{"formula": "Al4HfZrC5", "sg": "R3m", "case": "-1.2% biaxial strain in the (0001) plane", "xc": "vdW-DF2", "computed electronic band gap [eV]": 0.00}
{"formula": "HgLi2SiTe4", "sg": "I-42m", "xc": "PBEsol", "computed electronic band gap [eV]": 0.83}
{"formula": "MoSeTe", "sg": "P-6m2", "case": "biaxial ε∥ = -2.4%, (0001) plane", "xc": "HSE03", "computed electronic band gap [eV]": 0.62}
{"formula": "β-GaSe", "sg": "P63/mmc", "case": "initial space group P63/mmc", "xc": "r2SCAN+D3(BJ)", "computed electronic band gap [eV]": 1.49, "observed": "band gap = 2.0 eV"}